1. Rb2Ra2S2O (Cm): r2SCAN calculated bandgap 1.5 eV
2. AlGa3TiO8 (aluminum gallium titanium oxide) (Cm): HSE06 calculated bandgap 4.3 eV
3. Pt2InF8 (platinum indium fluoride) (C2/m), (010) in-plane biaxial strain of +3%, no out-of-plane cell relaxation: HSE06 calculated bandgap 0.0 eV
4. ordered GeS0.2Se0.6Te0.2 (R3m), -1% equibiaxial strain in (0001): HSE06 calculated bandgap 0.4 eV
5. Mg3ZnO4 (Pm): PBEsol calculated bandgap 2.5 eV
6. ordered BaSe0.8Te0.2 (I4/m): LDA calculated bandgap 1.7 eV
7. Ti2SiC (P4/mmm), -0.5% [100] uniaxial strain: TPSS calculated bandgap 0.0 eV
8. weberite-type La3TaO7: r2SCAN calculated bandgap 4.0 eV [experiment: band gap 4.6 eV (orthorhombic weberite)]
9. LaCo2B2 (lanthanum cobalt boride) (I4/mmm), pressurized to 3 GPa: HSE06 calculated bandgap 0.0 eV [experiment: LaCo2B2 (I4/mmm) at ambient pressure: band gap 0 eV (metallic, no gap)]
10. stannite Cu2HgSnSe4, +0.5% [110] uniaxial strain: HSE06 calculated bandgap 0.3 eV [experiment: unstrained Cu2HgSnSe4 (stannite, I-42m): band gap 0.17 eV (300 K, direct)]
11. CuAuAl2S4 (copper gold aluminum sulfide) (I-4): RS-DDH calculated bandgap 2.6 eV
12. ordered CuGaSe0.5S0.5Te (C2): HISS calculated bandgap 1.8 eV
13. Ga4BAs5 (I-4m2), +2% uniaxial strain along [100], other dimensions held: LMBJ calculated bandgap 1.0 eV
14. ordered BeHg0.5Zn1.5O3 (P3m1): CAM-B3LYP calculated bandgap 4.1 eV
15. RaCu2Cl6 (Immm): HSE06 (remark: doubtful: it relaxed to a cell whose proportions differ from the given one's by over 8%) calculated bandgap 0.0 eV
16. ordered Ga0.8Al0.2N (I-4m2): HSE06 calculated bandgap 3.4 eV [experiment: Ga0.8Al0.2N (alloy, wurtzite, P63mc): band gap 3.88 eV (film, 295 K, optical transmission)]
17. InSb2AlP3As (Amm2): HSEsol calculated bandgap 0.0 eV
18. Rb4HClBr2 (P2/m): LDA calculated bandgap 3.1 eV
19. Al7P4As3 (R3m): EV93 calculated bandgap 1.8 eV
20. SrScAgS3 (strontium scandium silver sulfide) (Cmcm): r²SCANh calculated bandgap 2.3 eV
21. Hf-Sc-Cu-Al compound Hf2ScCu3Al6 (C2/m): optPBE-vdW calculated bandgap 0.0 eV
22. ordered Fe2Sb0.5As0.5 (Imma): rev-vdW-DF2 calculated bandgap 0.0 eV
23. Sr-La-Pt-Zn compound SrLaPt2Zn2 (P-3m1): LDA calculated bandgap 0.0 eV
24. Cs2Li3I5 (C2/m), at 2 GPa: N12-SX calculated bandgap 4.8 eV
25. Rh-Zn-Al compound RhZnAl4 (I41/amd): HISS calculated bandgap 0.0 eV
26. Sc-Au-In compound ScAuIn (F-43m): PBEsol calculated bandgap 0.0 eV
27. IrGaS (iridium gallium sulfide) (Pmn21): HSE06 calculated bandgap 1.3 eV
28. Ga2O3 (gallium(III) oxide) (R3m), -1.5% equibiaxial strain in (0001): optB88-vdW calculated bandgap 1.8 eV [experiment: unstrained Ga2O3 (C2/m): band gap 4.9 eV (direct)]
29. Mg2CdZnTe4 (Cm), +1.5% uniaxial strain along [010]: DD-RSH-CAM calculated bandgap 2.7 eV
30. Na2CuAg3Cl6 (C2), -3.6% biaxial strain in the (100) plane, other dimensions held: SCAN+rVV10 calculated bandgap 1.3 eV
31. Co-Pd-Ni compound CoPdNi2 (P4/mmm): r²SCAN+SOC calculated bandgap 0.0 eV
32. ordered CsNa0.5Li0.5S (P-4m2): HSE06 calculated bandgap 3.6 eV